DFT results

Formula  Space group  measured  Theory  Cell volume per atom [A^3/atom]
MoWTa$_2$Si$_8$  Cmm2  -  PBE  14.2
In3GaSe3S3  P1  -  LDA  22.2
C$_2$Si  P3m1  -  r2SCAN  8.9
GaInCdSe$_4$  I-4  -  PET-OMAD-S+D3(BJ) (machine-learned potential)  25.1
InGaO$_3$  R-3  InGaO3 (P63/mmc): volume = 11.42 Å³/atom (diffraction)  MACE-MPA-0+D3(BJ) (machine-learned potential)  11.3
NaPO$_2$  Imm2  -  PBE+D3(BJ)  15.5
Ga$_4$InSb$_5$  Cm  -  LDA  29.0
hexagonal WN  P-6m2  volume = 10.23 Å³/atom (diffraction)  PBE  10.3
LuAlB4  Cmmm  volume = 9.88 Å³/atom (298 K, diffraction)  r2SCAN  9.8
In$_2$AsSb  P-4m2  -  PET-MAD-S 1.6 (machine-learned potential)  31.6
InLiF$_4$  Cmmm  InLiF4 (Pbcn): volume = 11.54 Å³/atom (diffraction)  PBEsol  12.2
ThPd  Pnma  volume = 24.25 Å³/atom (diffraction)  r2SCAN  24.4
Sn3Si2Ge11  Pm  -  r2SCAN+rVV10  24.5
C49-TiSi$_2$  -  TiSi2 (Fddd): volume = 14.14 Å³/atom (diffraction)  PBE  14.3
AlGa$_4$P$_4$N  Cm  -  PBE  18.8
RuBiO$_3$  R3c  -  PBEsol  11.8
ZrHfP$_2$I$_2$  Pm  -  PBE+D3(BJ)  26.2
AlGaLi$_2$O$_4$  C2/m  -  MACE-MPA-0 (machine-learned potential)  8.7
InSbSeTe$_2$  Imm2  -  PBEsol  28.4
ilmenite TiNiO$_3$  R-3  volume = 10.08 Å³/atom (diffraction)  PBE  10.2
NaK$_3$Te$_2$O$_6$  P-3  -  WC  18.1
Ti$_2$GeO$_6$  C222  -  PBE  19.2
triclinic YScGeSiO7  P1, triclinic  -  SevenNet-0 (machine-learned potential)  13.0
In3GaSb4  P-43m  -  PET-OMat-S (machine-learned potential)  34.9